How well do first-principles methods describe Na3AgS2 (Ibam)?

Volume. Calculations give 23.34 Å³/atom with HSE, 25.17 Å³/atom with RPBE, 23.75 Å³/atom with GGA-PBE, 23.04 Å³/atom with r²SCANh, 23.13 Å³/atom with rev-vdW-DF2, 23.73 Å³/atom with SevenNet-l3i5 (machine-learned potential), 22.75 Å³/atom with GGA-PBEsol, 22.65 Å³/atom with r²SCAN+rVV10 and 23.04 Å³/atom with r²SCAN. In the lab it is 23.06 Å³/atom (diffraction).